Calculated properties

According to HSE06, KMnBiCl$_6$ [P312] (spins alternating (10-11) planes) has a computed E$_{gap}$ of 4.75 eV.
According to BEEF-vdW, BaSrHgSi [F$\bar{4}$3m] (remark: doubtful: the gap is so narrow that the bands may be crossed or inverted) has a computed E$_{gap}$ of 0.13 eV.
According to optPBE-vdW, BaSr$_2$O$_3$ [C2/c] has a computed E$_{gap}$ of 2.83 eV.
At the HSE06 level, Cd$_2$TaN$_3$ [C2/m] (+1.6% uniaxial strain along [100]) shows a computed E$_{gap}$ of 2.19 eV.
According to HSE06, Al3BAs3Sb [Amm2] has a computed E$_{gap}$ of 1.44 eV.
At the HSEsol level, Na$_2$ScInCl$_6$ [R3] (+0.75% uniaxial strain along [1-100]) shows a computed E$_{gap}$ of 3.65 eV.
Experimentally, unstrained AgGaS2 (I-42d) has a band gap of 2.62 eV (298 K). According to r²SCANh, chalcopyrite AgGaS2 [I-42d] (+1.6% biaxial strain in the (100) plane) has a computed E$_{gap}$ of 2.14 eV.
According to r2SCAN, YScIn$_2$N$_4$ [R3m] (+1% biaxial strain in the (0001) plane) has a computed E$_{gap}$ of 1.56 eV.
According to HSE06, CuSbAs$_2$ [I$\bar{4}$2d] (-3% biaxial strain in the (001) plane) has a computed E$_{gap}$ of 0.00 eV.
According to HSE06, β-Y$_2$NCl$_3$ (+2.4% uniaxial strain along [010], other dimensions held) has a computed E$_{gap}$ of 3.13 eV.
According to PBE0, BeCN$_2$ [I$\bar{4}$2d] (+0.75% biaxial strain in the (001) plane) has a computed E$_{gap}$ of 6.67 eV.
As measured, unstrained Ba3In2O6 (tetragonal, I4/mmm) has a band gap of 2.8 eV (powder). According to HSE06, Ba$_3$In$_2$O$_6$ [I4/mmm] (-1.6% biaxial strain in the (001) plane) has a computed E$_{gap}$ of 2.20 eV.
According to OFR2, Li$_2$BaCrO$_4$ [I$\bar{4}$2m] (on the lattice of Li2SrCrO4) has a computed E$_{gap}$ of 1.19 eV.
According to HSE06, V$_2$MoO$_8$ [P1] (Cm order) (remark: doubtful: a label or description may not fit the structure that was computed) has a computed E$_{gap}$ of 1.57 eV.
At the HSE03 level, ScHf$_2$N$_3$ [P$\bar{3}$m1] shows a computed E$_{gap}$ of 0.00 eV.
According to HSE06, Na$_2$CuSbS$_4$ [Amm2] (-3% biaxial strain in the (001) plane) has a computed E$_{gap}$ of 0.00 eV.
According to DD-r²SCANH, Cd$_2$AsN$_3$ [Cmc2$_1$] has a computed E$_{gap}$ of 1.66 eV.
According to SOGGA, Ni$_8$PdAuSn$_2$ [P$\bar{1}$] has a computed E$_{gap}$ of 0.00 eV.
At the vdW-DF-C09 level, Sr$_3$N$_2$ [C2/m] shows a computed E$_{gap}$ of 0.71 eV.
According to PBEsol, AgSi$_2$Sb$_2$As [Cc] has a computed E$_{gap}$ of 0.00 eV.
At the HISS level, BaSrPb [P4/nmm] (on the lattice of BaCaPb) shows a computed E$_{gap}$ of 0.40 eV.
At the PBEsol level, Ti$_8$Co$_6$PdPt [P2/m] (remark: doubtful) shows a computed E$_{gap}$ of 0.00 eV.
At the r²SCAN+D3(BJ) level, NaLiZnSe2 [P3m1] shows a computed E$_{gap}$ of 1.71 eV.
At the r2SCAN level, BaSrAu$_2$S$_2$F$_2$ [P4mm] shows a computed E$_{gap}$ of 0.74 eV.
According to PBEsol, Sr2TiPbO6 [R-3] has a computed E$_{gap}$ of 1.96 eV.
At the LDA level, Mn$_3$N [P$\bar{6}$m2] shows a computed E$_{gap}$ of 0.00 eV.
According to AM05, Rb$_2$SnH$_5$F [I4mm] has a computed E$_{gap}$ of 1.83 eV.
According to PBE0, Ca$_2$Ti$_2$S$_3$O$_3$ [Fmm2] has a computed E$_{gap}$ of 1.99 eV.
According to HSE06, Nb$_2$Co$_3$Cu [R$\bar{3}$m] (+2% biaxial strain in the (10-10) plane, other dimensions held) has a computed E$_{gap}$ of 0.00 eV.
At the HSE06 level, PbSi$_9$C$_2$ [P3m1] shows a computed E$_{gap}$ of 0.00 eV.
According to GW (G₀W₀@HSE06), C6H4F8N2O6 [P-1] has a computed E$_{gap}$ of 9.63 eV.
According to HSE06+D3, SiS$_2$ [I4/mcm] has a computed E$_{gap}$ of 4.19 eV.